Computed values

When WOF4 (tungsten oxide tetrafluoride) (P-1) is calculated with hybrid DFT (HSE06) (remark: it relaxed far from the starting structure), the lattice constant a is 5.820 Å, the lattice constant b is 9.188 Å, the lattice constant c is 9.274 Å, the cell angle α is 110.17 degrees, the cell angle β is 91.10 degrees and the cell angle γ is 90.90 degrees. When rock-salt zirconium monocarbide is calculated with hybrid DFT (HSE06), the lattice constant a is 4.691 Å. When it is measured, a = 4.683 Å (NaCl type, 296 K). When BaO5Sm2Zn (Pnma) is calculated with revPBE, the lattice constant a is 12.738 Å, the lattice constant b is 5.887 Å and the lattice constant c is 7.340 Å. When it is measured, a = 7.204, b = 12.588, c = 5.812 Å (orthorhombic green phase (BaY2CuO5 type), (Pbnm setting, x-ray powder Rietveld refinement, on the paper's own axes). When NbI5 (P-1) is calculated with PBE0, the lattice constant a is 7.581 Å, the lattice constant b is 8.124 Å, the lattice constant c is 10.773 Å, the cell angle α is 109.82 degrees, the cell angle β is 91.24 degrees and the cell angle γ is 115.60 degrees. In experiments on it, a = 7.591, b = 10.322, c = 6.977 Å (X-ray diffraction, on the paper's own axes). We ran r2SCAN+D4 on hcp magnesium metal (P63/mmc) and found that its lattice constant a is 3.175 Å and its lattice constant c is 5.147 Å. Experimentally, it has a = 3.21, c = 5.21 Å (cph). We ran DFT (LDA) on ThSi2-type barium digermanide (I41/amd) and found that its lattice constant a is 4.668 Å and its lattice constant c is 14.444 Å. When it is measured, a = 4.755, c = 14.73 Å (alpha-ThSi2 type, high-pressure phase, X-ray diffraction). We ran PBE+D3 on B4Mn3 (Immm) and found that its lattice constant a is 2.931 Å, its lattice constant b is 2.948 Å and its lattice constant c is 12.563 Å. Experiment gives it a = 2.96, b = 3.032, c = 12.86 Å (diffraction, on the paper's own axes). We ran DFT (r2SCAN) on L10 platinum manganese and found that its lattice constant a is 2.834 Å and its lattice constant c is 3.659 Å. Experimentally, it has a = 2.83 Å (β', CuAu I type (L1_0), primitive tetragonal cell). When willemite (zinc silicate) is calculated with hybrid DFT (HSE06), the lattice constant a is 13.986 Å and the lattice constant c is 9.322 Å. Experiment gives it a = 13.94, c = 9.3 Å (willemite, 298 K). When D022 titanium trialuminide is calculated with HSE06+D3, the lattice constant a is 3.754 Å and the lattice constant c is 8.442 Å. As measured, TiAl3 (I4/mmm) has a = 3.848, c = 8.596 Å. When L12 Rh3Th is calculated with DFT-PBE, the lattice constant a is 4.127 Å. As measured, it has a = 4.146 Å (diffraction). When As2LiSn2 (R-3m) is calculated with LAK, the lattice constant a is 4.077 Å and the lattice constant c is 27.154 Å.